InCo2LuO6 (space group Pmc21)
functional: r2SCAN
magnetic moment: 0.0 Bohr magnetons per atom

NpAl2 (space group Fd-3m)
functional: r2SCAN
magnetic moment: 0.0 Bohr magnetons per atom
lab value: saturation moment per atom 0.4033 μB (bulk magnetization)

FeBa2O4 (space group C2/m)
functional: r2SCAN
magnetic moment: 0.0 Bohr magnetons per atom

Pt3Ru3U2 (space group R-3m)
functional: r2SCAN
magnetic moment: 0.1 Bohr magnetons per atom